Computed values

1. In3GaAlSb5 (R3m): DFT-PBEsol elastic Debye temperature θ$_D$ 215.9 K
2. VAlO2 (R-3m): DFT-PBEsol elastic Debye temperature θ$_D$ 695.4 K
3. V$_2$NiCu (P4/mmm): DFT-PBEsol elastic Debye temperature θ$_D$ 440.6 K
4. NbCu$_2$Ag (P4/mmm): DFT-PBEsol elastic Debye temperature θ$_D$ 311.2 K
5. BaMg$_5$P$_4$ (P$\bar{3}$m1): optB88-vdW elastic Debye temperature θ$_D$ 402.4 K
6. B$_5$P$_2$AsSb$_2$ (C2): PET-OMat-S (machine-learned potential) elastic Debye temperature θ$_D$ 628.3 K
7. Rb$_4$Au$_2$HCl (P2/m): PET-OMat-S (machine-learned potential) elastic Debye temperature θ$_D$ 115.2 K
8. ZnAlPS (R3m): DFT-PBEsol elastic Debye temperature θ$_D$ 433.2 K
9. Ga$_2$AlP$_2$As (Cm): PET-OMAD-S (machine-learned potential) elastic Debye temperature θ$_D$ 386.3 K
10. Ca2ZnSn (P4/mmm): DFT-PBEsol elastic Debye temperature θ$_D$ 266.1 K
11. Rh$_3$PdGa$_2$ (P2/m): DFT-PBEsol elastic Debye temperature θ$_D$ 380.8 K
12. In2S2Te (Cc): hybrid DFT (HSE06) elastic Debye temperature θ$_D$ 167.6 K
13. FrCsPtH$_2$ (Cmcm): PET-MAD-S 1.6 (machine-learned potential) (remark: doubtful: it relaxed to a cell whose proportions differ from the given one's by over 8%) elastic Debye temperature θ$_D$ 103.5 K
14. MgSiO$_3$ (R3c): DFT-PBEsol elastic Debye temperature θ$_D$ 990.6 K [observed: MgSiO3 (Pbca): Debye temperature 732 K (single crystal, from elastic constants, mean sound speed from measured single-crystal elastic constants)]
15. CsAuS3 (C2/c): DFT-PBEsol elastic Debye temperature θ$_D$ 122.9 K
16. AgGe$_2$SiP$_4$ (Fmm2): DFT-PBEsol elastic Debye temperature θ$_D$ 354.4 K
17. CsTaOBrCl$_3$ (P1): DFT-PBEsol elastic Debye temperature θ$_D$ 138.7 K
18. TaPt (Pmma): DFT-PBEsol elastic Debye temperature θ$_D$ 326.8 K
19. LuInW$_2$O$_8$ (P$\bar{3}$m1): DFT-PBEsol elastic Debye temperature θ$_D$ 194.3 K
20. W$_2$IrNi (P4/mmm): hybrid DFT (HSE06) elastic Debye temperature θ$_D$ 402.5 K
21. ordered Ta$_{0.5}$Nb$_{1.5}$Au (Amm2): DFT-PBEsol elastic Debye temperature θ$_D$ 260.1 K
22. InGa$_2$Te$_2$ (R3m): DFT (r2SCAN) elastic Debye temperature θ$_D$ 211.4 K
23. MgCu$_2$SiS$_2$Se$_2$ (Fmm2): DFT (r2SCAN) elastic Debye temperature θ$_D$ 325.8 K
24. MgZr2Rh (P4mm): hybrid DFT (HSE06) elastic Debye temperature θ$_D$ 360.3 K